Simulation summary

B2 Ni5 O10 Zr1 (Pnma)
functional: r2SCAN+U, over all directions
mean electron effective mass: 8.19 m_e

F4 La2 S1 (P-3m1)
functional: PBEsol ΔSCF, scaled to measurement
estimated energy of Ce³⁺'s lowest 4f-5d absorption: 3.55 eV

Al2 Ir3 Ti1(103) slab (P4/mmm)
functional: the study of adsorption in HSE06+D4 (starting from r2SCAN's structures)
adsorption energy of H by HSE06+D4: -1.24 eV
adsorption energy of S by HSE06+D4: -3.15 eV
adsorption energy of H less that of S by HSE06+D4: 1.91 eV

HoY3O6 (Ia-3)
functional: r2SCAN+rVV10
remark: 4f moments left out
net magnetic moment: 0.00 μB/atom

F5 Li2 Nb1 O1(010) slab (Cm)
functional: band alignment (HSE06, as a correction to r2SCAN+rVV10)
limiting barrier from InP by HSE06: 1.28 eV
barrier for holes from InP by HSE06 at the most stable face: 3.40 eV
barrier for electrons from InP by HSE06 at the most stable face: 1.28 eV

Ce7Ti4O6Se12 (Cm)
functional: r2SCAN meta-GGA
formation energy: -2.47 eV/atom

I3 Li1 Mn1 (C2/m)
functional: r2SCAN+rVV10
net magnetic moment: 0.00 μB/atom

Ba3 O1 Te2 (P4/nmm)
functional: r2SCAN+rVV10
shear modulus: 9 GPa
Young's modulus: 25 GPa

Ca16 Ge15 N32 Ti1(110) slab (I-4)
functional: r2SCAN meta-GGA
surface energy: 1.45 J/m2

Ir6 Mn1 Re1 (P4/mmm)
functional: r2SCAN meta-GGA
mean energy of a set of vacancies: 2.37 eV

half-Heusler TiNiSn (F-43m)
functional: HSE06 with spin-orbit coupling where it matters, at 300 K
density-of-states mass of the holes in HSE06: 3.86 mₑ

Mg3 Sc2 Tl3 (P4/mmm)
functional: r2SCAN meta-GGA
volume: 22.9 Å³/atom

Ca2 Mo3 O8 (P-1)
functional: r2SCAN+U+rVV10
largest atomic moment: 1.08 μB
magnetisation: 0.13 T

Nb48 P1 Si15(010) slab (P1)
functional: r2SCAN meta-GGA
surface energy: 2.55 J/m2

NbRh4In3 (I4/mmm)
functional: r2SCAN meta-GGA
shear modulus: 73 GPa
Young's modulus: 194 GPa

KCrO2 (R-3m)
functional: r2SCAN+U
net magnetic moment: 0.00 μB/atom

Cr1 Pt4 Rh4 (I4/mmm)
functional: r2SCAN meta-GGA
net magnetic moment: 0.04 μB/atom

TiSnO4 (Cmmm), Pt on Ti's site
functional: r2SCAN, against HSE06's band edges
defect's donor level, below the conduction-band bottom: 2.32 eV
defect's deepest level, from the nearer band edge: 1.08 eV

Sc17Ir6MoO36 (P1)
functional: HSE06 hybrid DFT
theoretical band gap: 2.91 eV

Au3 In3 Sr1 (Pmmn)
functional: r2SCAN+rVV10
net magnetic moment: 0.00 μB/atom

Ag1 In1 Te3 Zn1 (C222<sub>1</sub>), NM calculation
functional: r2SCAN+rVV10
formation energy: -0.39 eV/atom

Hg1 Lu2 O4 (C2/m)
functional: r2SCAN meta-GGA
depth of the self-trapped electron's level: 1.26 eV
electron self-trapping energy: 0.39 eV
depth of the level of an electron self-trapped on Lu: 0.00 eV

Cd1 Cu2 In2 Se5 (Cm)
functional: r2SCAN meta-GGA
formation energy: -0.59 eV/atom

Ag4 Si4 Sr3 (Immm)
functional: r2SCAN meta-GGA
volume: 22.8 Å³/atom

Hf4 Li1 N5 (I4/m)
functional: r2SCAN meta-GGA
theoretical band gap: 0.00 eV

F1 In1 O1 (Fddd)
functional: r2SCAN meta-GGA
density: 6.57 g/cm³
energy above competing phases: -23 meV/atom
cohesive energy: 4.34 eV/atom
experiment: density 6.6 g/cm³

CaGeSe2 (Pnma)
functional: HSE06 hybrid DFT
theoretical band gap: 1.65 eV

O3 Te1 Tl2 (P2<sub>1</sub>/c)
functional: HSE06 hybrid DFT
theoretical least direct gap: 3.12 eV

Na3La2(BO3)3 (Amm2)
functional: r2SCAN meta-GGA
volume: 12.5 Å³/atom

As3 Ge1 In1 Zn1(310) slab (C222<sub>1</sub>)
functional: r2SCAN meta-GGA
adsorption energy of whole H2 in r2SCAN: -0.05 eV

B1 Cr1 (Cmcm)
functional: r2SCAN meta-GGA
shear modulus: 240 GPa
Young's modulus: 562 GPa

Ag1 Cd1 Cu1 Si1 Te4 (I-4)
functional: r2SCAN with spin-orbit coupling
linear coefficient of the conduction edge's spin splitting in r2SCAN: 0.10 eV Å
share of Rashba's pattern in the conduction edge's spins in r2SCAN: 0.00 %
share of the conduction edge's spins on one axis in r2SCAN: 50 %
overall share of the conduction edge's spins on one axis in r2SCAN: 50 %
valley splitting of the valence edge in r2SCAN: 0.000 meV